DFT results

Within AM05, monoclinic BaNb2O6 (C2/m, no. 12) is found to have an average volume per atom of 16 Å³/atom. Measurements on BaNb2O6 (P21/c) find a volume of 13.86 Å³/atom (diffraction).
tetragonal TaNbCu3Al3 (P4mm, no. 99) was studied in PET-OMAD-S (machine-learned potential), where its average volume per atom equals 14 Å³/atom.
cubic MgTaIr2 (Fm-3m, no. 225) was studied in HSE06, where its average volume per atom equals 15 Å³/atom.
Within r²SCAN+SOC, tetragonal BaZn3Al4 (P4/mmm, no. 123) is found to have an average volume per atom of 20 Å³/atom.
Within HSE12s, tetragonal TiNb2Ni2Ru (I4/mmm, no. 139) is found to have an average volume per atom of 14 Å³/atom.
hexagonal Li3Lu3Zn2Ag (P-62m, no. 189) was studied in HSE06, where its average volume per atom equals 21 Å³/atom.
Within Stillinger-Weber (force field), Cd4ZnS3Se2 (R3m) is found to have an average volume per atom of 25 Å³/atom.
β-PbO2 (P42/mnm) (+1.5% uniaxial strain along [100]) was studied in r²SCAN, where its average volume per atom equals 14 Å³/atom. Measurements on unstrained PbO2 (P42/mnm) find a volume of 13.87 Å³/atom (diffraction).
Within r²SCAN, monoclinic LiLa2RuO6 (C2/m, no. 12) (remark: not the ground state) is found to have an average volume per atom of 12 Å³/atom. In experiments on LiLa2RuO6 (P21/c), the volume is 12.20 Å³/atom (diffraction).
rhombohedral AgTaO3 (R-3c, no. 167) was studied in SevenNet-l3i5+D3(BJ) (machine-learned potential), where its average volume per atom equals 12 Å³/atom. Measurements on AgTaO3 (R3c) find a volume of 12.10 Å³/atom (diffraction).
Within PET-OMat-S+D3(BJ) (machine-learned potential), rhombohedral BTe (R-3m, no. 166) is found to have an average volume per atom of 20 Å³/atom.
tetragonal Mn2CoNi (I-4m2, no. 119) was studied in r²SCAN (remark: doubtful: it relaxed to a cell whose proportions differ from the given one's by over 8%), where its average volume per atom equals 12 Å³/atom.
orthorhombic Rb2Au2HfS4 (C222, no. 21) was studied in r²SCAN, where its average volume per atom equals 27 Å³/atom.
trigonal Sc2O2S (P-3m1, no. 164) (-3% uniaxial strain along [0001]) was studied in LAK, where its average volume per atom equals 14 Å³/atom. Experimentally, unstrained Sc2O2S (P63/mmc) has a volume of 13.43 Å³/atom (diffraction).
Within PET-OMat-S+D3(BJ) (machine-learned potential), trigonal ordered In0.5Al0.5P (P3m1, no. 156) is found to have an average volume per atom of 23 Å³/atom.
rhombohedral WTe2 (R3m, no. 160) was studied in r²SCAN+rVV10, where its average volume per atom equals 26 Å³/atom.
Within PBEsol, tetragonal Fe2B (I4/mcm) is found to have an average volume per atom of 9 Å³/atom. Measurements on Fe2B (I4/mcm) find a volume of 9.24 Å³/atom (diffraction).
tetragonal Ba2O (P4/nmm, no. 129) was studied in OFR2, where its average volume per atom equals 40 Å³/atom.
tetragonal Ga2AlP2As (I-4m2, no. 119) (at 4 GPa) was studied in PBEsol, where its average volume per atom equals 20 Å³/atom.
cubic CoGe2 (Fm-3m, no. 225) was studied in PET-OMAD-S (machine-learned potential), where its average volume per atom equals 14 Å³/atom.
trigonal Ca2In2S5 (P-3m1, no. 164) (+0.8% biaxial strain in the (0001) plane) was studied in rVV10, where its average volume per atom equals 26 Å³/atom.
monoclinic Zr6InGa2N3 (C2/m, no. 12) was studied in HSE06, where its average volume per atom equals 16 Å³/atom.
Within PBEsol, orthorhombic InGa2SbAs2 (Imm2, no. 44) is found to have an average volume per atom of 26 Å³/atom.
monoclinic In4Al2NAs5 (Pm, no. 6) was studied in PBEsol, where its average volume per atom equals 24 Å³/atom.
AgCuAl2 (Cm) was studied in r²SCAN, where its average volume per atom equals 15 Å³/atom.
Ge2S3Te (Pm) was studied in BEEF-vdW, where its average volume per atom equals 24 Å³/atom.
Within HSE06, tetragonal Hf5Ru3 (P4/mmm, no. 123) is found to have an average volume per atom of 18 Å³/atom.
Within SCC-DFTB (tight binding), monoclinic Si (C2/m, no. 12) (+1% uniaxial strain along [100]) is found to have an average volume per atom of 21 Å³/atom. When unstrained Si (Fd-3m) is measured, the volume is 20.02 Å³/atom (diffraction).
orthorhombic SrIr2Ge2 (Fmmm, no. 69) was studied in r²SCAN, where its average volume per atom equals 19 Å³/atom.
Within r²SCAN+D3(BJ), MgGeO3 (P21/m) (+2.4% biaxial strain in the (001) plane) is found to have an average volume per atom of 12 Å³/atom. Experiment gives unstrained MgGeO3 (C2/c) a volume of 10.88 Å³/atom (293 K, diffraction).
Within BKS (force field), beta-cristobalite SiO2 (I-42d, no. 122) (+1% uniaxial strain along [110]) (remark: doubtful) is found to have an average volume per atom of 17 Å³/atom. Experiment gives unstrained SiO2 (P3221) a volume of 12.56 Å³/atom (298 K, diffraction).
monoclinic LiCuGa2Se2S2 (C2, no. 5) was studied in PET-OMat-S (machine-learned potential), where its average volume per atom equals 21 Å³/atom.